Computed values

With PBE, we obtain for hexagonal iron germanide (spin-polarized, FM) a density of states within about 0.4 eV of the Fermi level of 0.779 states/eV per atom, a spin polarisation near the Fermi level of -52.32 % and a largest spin moment on one atom of 1.377 μB. When FeGe (B35-type hexagonal kagome (CoSn type), P6/mmm) is measured, the ordered moment is 1.5 μB (single crystal, for Fe, neutron scattering).

With PBEsol, we obtain for Ag2C2MgO6 (R-3, No. 148) a density of 4.985 g/cm³, a mean distance to the nearest neighbour of 1.559 Å, a lattice constant a of 4.952 Å, a lattice constant c of 16.95 Å and a mean distance from the Ag site to its 6 nearest neighbours of 2.523 Å.

Calculations on C15b Cu4MgSn (pressure: 8 GPa) with PBE (remark: doubtful) yield a density of states within about 0.2 eV of the Fermi level of 0.143 states/eV per atom.

Calculations on BiNbO6Sr2 (P4/mmm, No. 123) with PBE (remark: doubtful: it includes the strain energy of another functional's geometry) yield a formation energy of -2.22 eV per atom.

Calculations on LaTiO2S (P4/mmm) (at 12 GPa) with AM05 yield a density of states within about 0.2 eV of the Fermi level of 0.337 states/eV per atom.

Calculations on Ga3Y (Pm-3m, No. 221) with optB88-vdW yield a Poisson's ratio (Hill average) of 0.276, a longitudinal speed of sound in a polycrystal of 4.243 km/s, a transverse speed of sound in a polycrystal of 2.362 km/s and an elastic Debye temperature of 290.6 K.

Calculations on CHf2MoN2 (P3m1, No. 156) with PET-MAD-S 1.6 (machine-learned potential) yield a volume of 11.4 Å³ per atom.

With GW (G₀W₀@PBE), we obtain for Mg2Si (Fm-3m) a calculated band gap of 0.54 eV. As measured, it has a band gap of 0.8 eV (approximate value).

With PBEsol, we obtain for TaNbSiGe (Pmm2) (at 6 GPa) a lattice constant a of 3.169 Å, a lattice constant b of 8.075 Å, a lattice constant c of 4.876 Å, a density of 9.969 g/cm³, a mean distance to the nearest neighbour of 2.641 Å and a shortest distance from Si to its first shell of neighbours of 2.623 Å.

With PBE, we obtain for RuTe2 (Pa-3) (remark: without LO-TO splitting) a highest zone-center phonon frequency of 222 cm⁻¹. As measured, it has a highest zone-centre phonon of 247 cm⁻¹ (single crystal, 80 K, far-infrared reflectance peak).

Calculations on Bi2S3 (bismuth sulfide) (R-3m, No. 166) with PBE+D3(BJ) yield a bulk modulus of 38 GPa. Measurements on Bi2S3 (Pnma) find a bulk modulus of 38.9 GPa (powder, pressure-volume equation of state).

With PBEsol, we obtain for GeO8Zr3 (P-4m2, No. 115) a calculated smallest direct gap of 1.090 eV.

Calculations on NaOH (sodium hydroxide) (Pbcm, No. 57) (+1.5% (010) biaxial strain, out-of-plane dimension fixed) with LDA (remark: doubtful: it relaxed to a cell whose proportions differ from the given one's by over 8%) yield a hole mass (harmonic mean over directions) of 1.321 m_e and a mean in-plane stress, positive in tension of 1.536 GPa.

Calculations on HfS3Se5Sn3 (Pm, No. 6) with PBE+D3(BJ) yield a mean distance from the Hf site to its 6 nearest neighbours of 2.628 Å.

Calculations on Mn6ScSn6 (P6/mmm, No. 191) (without spin polarization) with PBEsol yield an energy relative to the ferromagnetic start of 412.7 meV per Mn atom.

Calculations on Cs2LiLaCl6 (Fm-3m) (on the lattice of Cs2LiYCl6) with PBEsol (remark: doubtful) yield a hole mass (harmonic mean over directions) of 1.614 m_e.